First-principles data

With DFT-PBEsol, we obtain for K2TlGaTe4 in I-42m a density of 5.52 g/cm³.

With DFT-HSE06, we obtain for RbAc2CuSe4 in Cmcm a calculated minimum direct band gap of 2.12 eV.

Calculations on MgPd2Sn2 in Pmmn with DFT-r2SCAN yield a magnetic moment of 0.00 μB/atom.

With optB86b-vdW, we obtain for NH4Cl3 in R3m an atomic volume of 13.6 Å³ per atom.

Calculations on K2NaGaP2 in Ibam with DFT-r2SCAN yield a high-frequency dielectric constant ε∞ of 5.77, a lowest optical phonon frequency at Γ of 84 cm⁻¹ and a highest Γ-point phonon frequency including LO–TO splitting of 318 cm⁻¹.

Calculations on potassium chloride(100) surface with r2SCAN+rVV10 yield an ionisation energy of 6.51 eV. In experiments on KCl (Fm-3m), the ionisation energy is 8.6 eV (slow-electron absorption).

Calculations on CuBC4N4 in P-43m with r2SCAN+rVV10 yield an E_f of 0.22 eV/atom.

With DFT-r2SCAN, we obtain for Y2Ru in Pnma an atomic volume of 24.1 Å³ per atom.

Calculations on CuInGe2P4 in I-42m with DFT-r2SCAN yield an E_f of -0.16 eV/atom.

Calculations on TlTiS2 in R-3m (wavelength: 633, thickness: 10) with DFT-r2SCAN yield a minimum plasma frequency over polarization directions of 1.21 eV, a reflectivity at 633 nm of 39 %, a Q_LSP (−ε′/ε″) at 633 nm of 0.00, a lightness L* of 65, a redness (a*) of 2 and a CIELAB yellow-blue coordinate b* of 16.

With DFT-r2SCAN, we obtain for La4Ac2O6Te3 in Immm an E_f of -3.29 eV/atom.

With r2SCAN+rVV10, we obtain for TaNCl in R-3m an E_f of -1.37 eV/atom.

With r2SCAN+rVV10, we obtain for Ge2HBr·2H2O in Cm a density of 3.10 g/cm³, an energy relative to the most stable decomposition products of 67 meV/atom and an E_coh of 3.38 eV/atom.

With a calculation of effective masses (r2SCAN on HSE06's structure, without spin-orbit coupling), we obtain for Ba3AsN in P63/mmc a minimum eigenvalue of the hole effective-mass tensor of 0.23 mₑ, a maximum eigenvalue of the hole effective-mass tensor of 0.59 mₑ, a splitting between the top two valence bands at the VBM of 0.16 eV, a minimum interband spacing to the next-higher band over near-edge electron states of 0.00 eV, a smallest energy separation to the next band among states near the valence band maximum of 0.08 eV and a larger of the average electron and hole effective masses in r2SCAN of 0.45 mₑ.

With DFT-r2SCAN, we obtain for ZrAlSi in Cmcm a magnetic moment of 0.00 μB/atom.

With DFT-r2SCAN, we obtain for TaCuB4 in Amm2 an E_f of -0.27 eV/atom.

Calculations on RbK2TbCl6 in R3 with DFT-r2SCAN yield a hydrostatic piezoelectric coefficient dh of 13.4 pC/N and a highest piezoelectric charge constant in shear of 27.4 pC/N.

Calculations on BaCd5Zn2 in Immm (species: O2) with DFT-r2SCAN yield a −ΔE_rxn for O2 uptake of 8.97 eV per molecule and a first-step O2 uptake by mass of 0.8 %.

With r2SCAN+rVV10, we obtain for Tl2CaF4 in Pbca an E_f of -2.85 eV/atom.

Calculations on NaLi4AuO4 in C2/m with DD-r2SCANH with spin-orbit coupling yield an offset of the lowest direct gap above the band gap computed with DD-r²SCANH of 0.00 eV.

Calculations on BaAu2GeS4 in I222 with DFT-HSE06 yield a calculated minimum direct band gap of 1.70 eV.

With DFT-r2SCAN, we obtain for LaMg2Si2 in P4/mmm a 300 K resistivity of 8-nm-wide square nanowires calculated with the r²SCAN functional of 42.5 μΩ-cm.

With r2SCAN+rVV10, we obtain for Mn2PbAs2 in P-3m1 a maximum eigenvalue of the hole effective-mass tensor of 6.86 mₑ, a splitting between the top two valence bands at the VBM of 0.00 eV, a minimum interband spacing to the next-higher band over near-edge electron states of 0.55 eV and a smallest energy separation to the next band among states near the valence band maximum of 0.00 eV.

Calculations on AgScS2 in P-3m1 with r2SCAN+rVV10 yield a maximum Brillouin figure of merit n⁷p²/(ρv) of 4628 10⁻⁹ m² s/kg, a dn_avg/dP of 27.05 10⁻³ per GPa, a maximum stress-optic constant C of 92.99 per TPa and a maximum acousto-optic figure of merit M2 for longitudinal waves of 67.28 10⁻¹⁵ s³/kg.

With an independent-particle absorption spectrum (r2SCAN, shifted to HSE06's gap), we obtain for caesium phosphate in Imm2 (gap: HSE06, wavelength: 589, thickness: 500) a calculated energy of the absorption threshold above the fundamental gap of 0.88 eV, a difference in optical absorption threshold between polarizations of 0.22 eV, a linear absorption coefficient at a wavelength of 589 nm of 0.00 per μm, a maximum theoretical power conversion efficiency (PCE) of a solar absorber layer 500 nm thick of 0.0 %, a real refractive index (589 nm) of 1.67 and a refractive-index anisotropy at 589 nm of 0.016.

Calculations on NaCl-type thorium monocarbide with DFT-r2SCAN yield a density of 10.51 g/cm³, an energy relative to the most stable decomposition products of -2 meV/atom, an E_coh of 7.19 eV/atom and a DOS at the Fermi level of 0.40 per eV per atom. In the lab, it shows a density of 10.64 g/cm³ (X-ray density) and a cohesive energy of 7.436 eV per atom (heats of formation).

With DFT-r2SCAN, we obtain for rhombohedral sodium hexafluoroarsenate in R-3 a density of 3.21 g/cm³.

With DFT-r2SCAN, we obtain for CaPd2In in Fm-3m a density of 8.03 g/cm³, an E_coh of 3.86 eV/atom and a DOS at the Fermi level of 0.459 per eV per atom.

Calculations on Ho2ZnTiO6 in Pmc21 with r2SCAN, of the electrons alone, at long wavelengths yield a RI of 2.059 and a Δn of 0.077.

Calculations on Na8PdBi7Sb2 in Pm (wavelength: 633, thickness: 10) with r2SCAN+rVV10, for the best-conducting or the mean polarisation yield a lowest plasmon resonance energy (max-conductivity or avg. polarization) of 3.63 eV.

With r2SCAN+D4, we obtain for scandium oxybromide in Cmcm a density of 3.64 g/cm³ and an energy relative to the most stable decomposition products of 7 meV/atom.

With r2SCAN+rVV10, we obtain for Ag2InRhF8 in P-1 an energy relative to the most stable decomposition products of 26 meV/atom.